Computed values

rock-salt EuTe by vdW-DF-cx => elastic constant C33 110 GPa, elastic constant C44 15.5 GPa, elastic constant C66 15.5 GPa [experiment: C44 16.3 GPa (77.6 K)]
InP by LAK => elastic constant C33 97.9 GPa, elastic constant C44 47.4 GPa, elastic constant C66 47.4 GPa [experiment: C44 46 GPa]
Ni31Si12 (P321) by PBE+D3 => elastic constant C33 330 GPa, elastic constant C44 66.9 GPa, elastic constant C66 79.4 GPa
YbAs (Fm-3m) by BEEF-vdW => elastic constant C33 128 GPa, elastic constant C44 14.1 GPa, elastic constant C66 14.1 GPa [experiment: C44 47 GPa (NaCl structure, single crystal, Brillouin scattering)]
Gd3Ga5O12 (Ia-3d) by r2SCAN+D4 => elastic constant C33 290 GPa, elastic constant C44 89.7 GPa, elastic constant C66 89.7 GPa [experiment: C44 90.4 GPa (garnet, single crystal, 293 K)]
SrGeO3 (Pm-3m) by PBE0 => elastic constant C33 335 GPa, elastic constant C44 162 GPa, elastic constant C66 162 GPa
CaB6 (Pm-3m) by r2SCAN+D4 => elastic constant C33 461 GPa, elastic constant C44 46.3 GPa, elastic constant C66 46.3 GPa
NaI (Fm-3m) by r2SCAN0 => elastic constant C33 35.0 GPa, elastic constant C44 8.2 GPa, elastic constant C66 8.2 GPa [experiment: C44 7.4 GPa (295 K)]
scheelite-type CaMoO4 by revPBE+D3 => elastic constant C33 116 GPa, elastic constant C44 34.3 GPa, elastic constant C66 42.7 GPa [experiment: C33 126.5 GPa (single crystal), C44 36.9 GPa (single crystal, 293 K), C66 45.58 GPa (tetragonal, single crystal, 298 K)]
NaMgF3 (Pnma) by rev-vdW-DF2 => elastic constant C33 119 GPa, elastic constant C44 39.1 GPa, elastic constant C66 44.3 GPa
Nb2SnC MAX phase (P63/mmc) by BEEF-vdW => elastic constant C33 250 GPa, elastic constant C44 96.3 GPa, elastic constant C66 79.0 GPa
β-FeB (Pnma) by AM05 => elastic constant C33 560 GPa, elastic constant C44 222 GPa, elastic constant C66 225 GPa
B31 NiSi by BLYP => elastic constant C33 192 GPa, elastic constant C44 78.7 GPa, elastic constant C66 95.5 GPa
LuNi2B2C (I4/mmm) by HSE06+D3 => elastic constant C33 301 GPa, elastic constant C44 69.2 GPa, elastic constant C66 153 GPa [experiment: C33 306.8 GPa (77 K, ultrasonic phase method), C44 59.7 GPa (77 K, ultrasonic phase method), C66 157.1 GPa (77 K, ultrasonic phase method)]
NbIr (P4/mmm) by BLYP => elastic constant C33 392 GPa, elastic constant C44 107 GPa, elastic constant C66 42.1 GPa
BiCuOSe (P4/nmm) by MS2 => elastic constant C33 101 GPa, elastic constant C44 32.1 GPa, elastic constant C66 46.4 GPa
rock-salt YSb (Fm-3m) by vdW-DF-cx => elastic constant C33 166 GPa, elastic constant C44 23.3 GPa, elastic constant C66 23.3 GPa
uvarovite (Ca3Cr2Si3O12) by DFT-HSE06 => elastic constant C33 309 GPa, elastic constant C44 86.8 GPa, elastic constant C66 86.8 GPa [experiment: C44 84 GPa (uvarovite, garnet, single crystal, 298 K)]
ZnAl2O4 spinel by BLYP => elastic constant C33 266 GPa, elastic constant C44 138 GPa, elastic constant C66 138 GPa [experiment: C44 139 GPa (spinel, single crystal, 298 K, Brillouin scattering)]
Sr(NO3)2 (Pa-3) by revPBE+D3 => elastic constant C33 38.6 GPa, elastic constant C44 15.2 GPa, elastic constant C66 15.2 GPa [experiment: C44 15.84 GPa (298 K)]
cubic ZrN by r2SCAN0 => elastic constant C33 592 GPa, elastic constant C44 135 GPa, elastic constant C66 135 GPa [experiment: C44 138 GPa (295 K, neutron scattering)]
O'3-NaNiO2 (C2/m) by DFT-r2SCAN => elastic constant C33 216 GPa, elastic constant C44 72.4 GPa, elastic constant C66 88.6 GPa
α-NiS (P63/mmc) by B3LYP => elastic constant C33 167 GPa, elastic constant C44 34.6 GPa, elastic constant C66 50.5 GPa
ulexite (NaCaB5O6(OH)6·5H2O) by optB88-vdW => elastic constant C33 68.9 GPa, elastic constant C44 19.5 GPa, elastic constant C66 14.0 GPa